Computed values

AgNaTe [P63/mmc, #194] was studied in PBEsol, where its computed energy band gap equals 0.23 eV.

Zn2SSe [I-42d] was studied in HSEsol, where its computed energy band gap equals 2.70 eV.

PbS2 [P63mc, #186] was studied in HSE06+D3(BJ), where its computed energy band gap equals 0.76 eV.

LiTe2V [P63/mmc, #194] was studied in PBEsol+DMFT, where its computed energy band gap equals 0.21 eV.

AsCeORu [P4/nmm, #129] was studied in r²SCAN, where its computed energy band gap equals 0.00 eV.

BeCu2Se4Si [I-42m, #121] was studied in r2SCANh, where its computed energy band gap equals 1.71 eV.

Within HSE12, Cu3In [I4/mmm, #139] is found to have a computed energy band gap of 0.00 eV.

CoLa [Cmcm, #63] was studied in PBEsol, where its computed energy band gap equals 0.00 eV.

Within r2SCAN+SOC, Hf2N2Ti [R-3m, #166] (+1.12% [0001]/[1-100] shear strain) is found to have a computed energy band gap of 0.00 eV.

Within HSE06, Cu6NbTi2 [P6/mmm, #191] is found to have a computed energy band gap of 0.00 eV.

Within r2SCAN+D3(BJ), double perovskite Ba2O6SbY [Fm-3m, #225] is found to have a computed energy band gap of 4.86 eV.

CoGe2LaMn [I-4m2, #119] was studied in HSE06, where its computed energy band gap equals 0.00 eV.

Within r²SCAN, AgAl5 [P-1, #2] is found to have a computed energy band gap of 0.00 eV.

ordered Si0.5Sn0.5 [P3m1, #156] ((10-10) plane strained biaxially by +1.2%) was studied in HISS, where its computed energy band gap equals 0.00 eV.

Measurements on unstrained As2SSe2 (amorphous) find an optical gap of 1.62 eV (298 K, glass; edge at 15% transmission, 0.178 cm thick (absorption about 8 cm-1), optical transmission). As2SSe2 [R-3m, #166] (under biaxial strain of -2.25% in the (0001) plane, other dimensions fixed) was studied in LDA, where its computed energy band gap equals 0.30 eV.

AsGa5N2PSb [Cm, #8] was studied in optB86b-vdW, where its computed energy band gap equals 0.00 eV.

Within HSE06, AlGa3N2P2 [Cmm2, #35] is found to have a computed energy band gap of 0.35 eV.

In experiments on LiAlSe2 (Pna21), the band gap is 3.6 eV (powder, optical band gap). LiAlSe2 [I-42d] was studied in RS-DDH, where its computed energy band gap equals 4.47 eV.

In experiments on LaSF (P4/nmm), the band gap is 2.71 eV (powder, diffuse reflectance). Within HSE06, LaSF [R-3m] is found to have a computed energy band gap of 3.79 eV.

BiCa2P2SbSr2Zn2 [Cm, #8] was studied in HSE06, where its computed energy band gap equals 0.74 eV.

Ge4Pb [R3m, #160] was studied in HISS, where its computed energy band gap equals 0.00 eV.

Experiment gives unstrained CaIn2O4 (Pnma) a band gap of 3.2 eV (powder, approximate, RuO2-loaded photocatalyst). CaIn2O4 [Cmcm, #63] ((100) plane strained biaxially by +1%) was studied in r²SCAN, where its computed energy band gap equals 2.29 eV.

Within MS-PBEl, AsInPd5 [P4/mmm, #123] is found to have a computed energy band gap of 0.00 eV.

Within r²SCAN, Mo2RhNi [P4/mmm] is found to have a computed energy band gap of 0.00 eV.

Within LDA, YIr4In [F-43m] (on the lattice of YNi4In) is found to have a computed energy band gap of 0.00 eV.

Within r²SCAN, HfTeSe [C2/m] (remark: doubtful: the gap is so narrow that the bands may be crossed or inverted) is found to have a computed energy band gap of 0.10 eV.

Within HSE06, Li2ScBiTe4 [P2/m] (on the lattice of Li2YBiTe4) is found to have a computed energy band gap of 1.78 eV.

ordered Cd0.75Zn0.25Te [Amm2, #38] was studied in HSE06, where its computed energy band gap equals 1.55 eV.

HfRuAl2 [F-43m] (on the lattice of TiRuAl2) was studied in vdW-DF-cx, where its computed energy band gap equals 0.27 eV.

Within r²SCAN, HgPb6Se3Te4 [R3m, #160] is found to have a computed energy band gap of 0.35 eV.

BSc2 [P-3m1, #164] (in the Sc2C lattice) was studied in optPBE-vdW, where its computed energy band gap equals 0.00 eV.

Within PBEsol+SOC, Hf4SeS [P-6m2] is found to have a computed energy band gap of 0.00 eV.